Computed values

## ZrBaGeO5 in C2/c, neutral H interstitial defect, calculated in a cell of 32 atoms
HSE06 results
computed largest energy gap near the Fermi level: 5.263 eV
computed energy of the lowest unoccupied state relative to the highest occupied state: 0.000 eV

## WMo2Te6 in P-6m2, neutral Mo-on-W antisite, 36-atom cell
SCAN0 results
computed largest energy gap near the Fermi level: 2.103 eV
computed energy of the lowest unoccupied state relative to the highest occupied state: 2.103 eV

## TiVRhGa in F-43m
HSE06 results
computed largest energy gap near the Fermi level: 0.806 eV
computed energy of the lowest unoccupied state relative to the highest occupied state: 0.806 eV
maximum local spin moment: 2.469 Bohr magnetons

## titanium sulfide TiS2 in I4_1/amd, Pd replacing Ti, 1 of 8 replaced
HSE06 results
computed largest energy gap near the Fermi level: 0.401 eV
computed energy of the lowest unoccupied state relative to the highest occupied state: 0.401 eV
measured: undoped TiS2 (C6, P-3m1): optical gap = 0.7 eV (298 K, Ti1+xS2, x near 0)

## H6AlO4I in C2/c, Se replacing I, 1 of 4 replaced
r2SCAN results
computed largest energy gap near the Fermi level: 3.188 eV
computed energy of the lowest unoccupied state relative to the highest occupied state: 0.959 eV

## Pb7S5Se2 in R-3m, neutral Se vacancy, 42-atom cell
GW (G₀W₀@PBE) results
computed largest energy gap near the Fermi level: 0.598 eV
computed energy of the lowest unoccupied state relative to the highest occupied state: 0.598 eV

## Sn3Si4Ge7 in Imm2
r2SCAN results
computed largest energy gap near the Fermi level: 0.203 eV
computed energy of the lowest unoccupied state relative to the highest occupied state: 0.203 eV

## Al3InAs3Sb in Pm, Be replacing Al (next to 4 As), 1 of 12 replaced
r2SCAN results
computed largest energy gap near the Fermi level: 1.175 eV
computed energy of the lowest unoccupied state relative to the highest occupied state: 0.000 eV

## NaPb2O6I in P21/c
GW (G₀W₀@r²SCAN) results
computed largest energy gap near the Fermi level: 4.791 eV
computed energy of the lowest unoccupied state relative to the highest occupied state: 4.791 eV

## 2H-SnS2 in P-3m1
SCAN results
computed largest energy gap near the Fermi level: 1.714 eV
computed energy of the lowest unoccupied state relative to the highest occupied state: 1.714 eV
measured: band gap = 2.1 eV (n-type)

## potassium lithium thorium sulfide K2Li2ThS4 in C2/m, P replacing S (next to 1 Li), 1 of 16 replaced
HSE06 results
computed largest energy gap near the Fermi level: 1.624 eV
computed energy of the lowest unoccupied state relative to the highest occupied state: 1.146 eV
net μ_spin per cell: 1 Bohr magnetons
maximum local spin moment: 0.516 Bohr magnetons

## Cu2SrBaS2F2 in P4mm
RS-DDH results
computed largest energy gap near the Fermi level: 3.148 eV
computed energy of the lowest unoccupied state relative to the highest occupied state: 3.148 eV

## B2PAs in Cm, under +1.2% of biaxial strain in the (10-10) plane ({211} on the underlying cubic axes)
DSH results
computed largest energy gap near the Fermi level: 1.583 eV
computed energy of the lowest unoccupied state relative to the highest occupied state: 1.583 eV

## 15R-SiC in R3m, Li substituting for Si (site 3 of 5), 1 in 35
r²SCANh results
computed largest energy gap near the Fermi level: 1.326 eV
computed energy of the lowest unoccupied state relative to the highest occupied state: 1.109 eV
net μ_spin per cell: 3 Bohr magnetons
maximum local spin moment: 0.391 Bohr magnetons
measured: undoped SiC (15R, R3m): band gap = 3.0 eV (indirect)

## Pb7F12Cl2 in P-6, neutral F-site vacancy (7-fold site), calculated in a cell of 42 atoms
HSE06 results
computed largest energy gap near the Fermi level: 3.108 eV
computed energy of the lowest unoccupied state relative to the highest occupied state: 1.305 eV
net μ_spin per cell: 1 Bohr magnetons
maximum local spin moment: 0.127 Bohr magnetons

## barium strontium hafnium oxide BaSr2Hf3O9 in P4/mmm, neutral interstitial Sr, calculated in a cell of 30 atoms
rev-vdW-DF2 results
computed largest energy gap near the Fermi level: 2.845 eV
computed energy of the lowest unoccupied state relative to the highest occupied state: 0.000 eV

## InNbO4 in P2/c, Al substituting for In, 25% Al
DD-RSH-CAM results
computed largest energy gap near the Fermi level: 6.035 eV
computed energy of the lowest unoccupied state relative to the highest occupied state: 6.035 eV

## α-cristobalite SiO2, Au replacing Si, 12.5% Au-doped
HSE06 results
computed largest energy gap near the Fermi level: 3.148 eV
computed energy of the lowest unoccupied state relative to the highest occupied state: 1.034 eV
net μ_spin per cell: 1 Bohr magnetons
maximum local spin moment: 0.297 Bohr magnetons
measured: undoped SiO2 (phase not stated): band gap = 9.0 eV (300 K)

## lithium scandium titanium oxide LiScTi2O6 in Pmc2_1, neutral O-site vacancy (next to 1 Li and 2 Ti), calculated in a cell of 40 atoms
DD-r²SCANH results
computed largest energy gap near the Fermi level: 3.567 eV
computed energy of the lowest unoccupied state relative to the highest occupied state: 1.820 eV

## GeBi4Te7 in P-3m1
optB86b-vdW results
computed largest energy gap near the Fermi level: 0.499 eV
computed energy of the lowest unoccupied state relative to the highest occupied state: 0.499 eV
measured: band gap = 0.21 eV (powder, temperature dependence of resistivity in the intrinsic region)

## Fr2MoAgBr6 in Fm-3m, Rb substituting for Fr, 1 in 8
revM11 results
computed largest energy gap near the Fermi level: 7.684 eV
computed energy of the lowest unoccupied state relative to the highest occupied state: 7.684 eV
net μ_spin per cell: 12 Bohr magnetons
maximum local spin moment: 2.661 Bohr magnetons

## IrAsTe in P2_13, neutral As-site vacancy, calculated in a cell of 48 atoms
BEEF-vdW results
computed largest energy gap near the Fermi level: 0.386 eV
computed energy of the lowest unoccupied state relative to the highest occupied state: 0.000 eV

## manganese palladium oxide MnPdO4 in C2/m, neutral O-site vacancy (next to 1 Mn and 2 Pd), calculated in a cell of 36 atoms
HSE06 results
remark: not the ground state
computed largest energy gap near the Fermi level: 1.413 eV
computed energy of the lowest unoccupied state relative to the highest occupied state: 1.413 eV
net μ_spin per cell: 18 Bohr magnetons
maximum local spin moment: 2.894 Bohr magnetons

## α-PbO2-type SnO2 in Pbcn
HSE06 results
computed largest energy gap near the Fermi level: 3.155 eV
computed energy of the lowest unoccupied state relative to the highest occupied state: 3.155 eV
measured: SnO2 (Pbcn): band gap = 3.74 eV (film, optical transmission)